crystal & space group & case & experiment & theory & volume per atom [Å³/atom] \\
\hline
NaAuSe2 & C2/m & - & NaAuSe2 (P21/c): volume = 23.74 Å³/atom (diffraction) & GGA-PBEsol & 26 \\
Ti$_3$Te & #221 & - & - & OFR2 & 17 \\
SrBaTe$_2$ & #166 & +1.5% uniaxial strain along [11-20] & - & SG4 & 39 \\
In$_3$Ru$_6$TaZr$_2$ & #65 & - & - & r2SCAN+SOC & 17 \\